DFT results

C4H10N2O2 in Pnma, (100) biaxial strain, ε = +0.8% by rVV10 -> m_e* 2.20 m₀
C32H34N2O2S2 in P-1, under 4.5 GPa pressure by DFT-LDA (remark: doubtful) -> m_e* 1.19 m₀
Kr in Fm-3m, (111) biaxial strain, ε = +1% by r2SCAN+D3(BJ) -> m_e* 0.47 m₀ [measured: unstrained Kr (solid, Fm-3m): electron mass = 0.5 m_e (from Wannier series of methyl iodide impurity, impurity absorption spectra)]
ordered CdS0.5Se0.5 in P3m1, +1.12% shear deformation between [11-20] and [1-100] by r2SCAN meta-GGA -> m_e* 0.12 m₀
Tl2CdSiS4 in I-42m, keeping the Tl2CdGeS4 lattice by HSE06 hybrid DFT -> m_e* 0.39 m₀
SiH2Br2 in C2/c, under 4 GPa pressure by rVV10 -> m_e* 0.46 m₀
GaAlSe3 in Cmc21 by r2SCAN+D3(BJ) -> m_e* 0.20 m₀
KAlSe2 in I4/mcm, +1.2% biaxial strain in the (001) plane by HLE17 -> m_e* 0.30 m₀
CS2 in Pbcn, under 1 GPa pressure by HISS -> m_e* 1.11 m₀
monoclinic Ga2S3, +3.38% shear deformation between [001] and [010] by DFT (PBEsol) -> m_e* 0.22 m₀
Bi2O2Se in I4/mmm by DFT (PBEsol) -> m_e* 0.16 m₀ [measured: electron mass = 0.14 m_e (body-centred tetragonal, single crystal, in the basal plane, 10 K, ARPES)]
C8H6Cl2N2 in Pca21 by r2SCAN+D3(BJ) -> m_e* 2.11 m₀
Ga6PAs5 in R3 by SCAN+rVV10 -> m_e* 0.05 m₀
LaZrSbO6 in P312 by DFT (PBEsol) -> m_e* 0.56 m₀
COSe in R3m by GLLB-SC (remark: doubtful) -> m_e* 2.74 m₀
Y3GaO6 in Cmc21, [100] axis strained by +2.4%, remaining dimensions unchanged by HSE06 hybrid DFT -> m_e* 0.45 m₀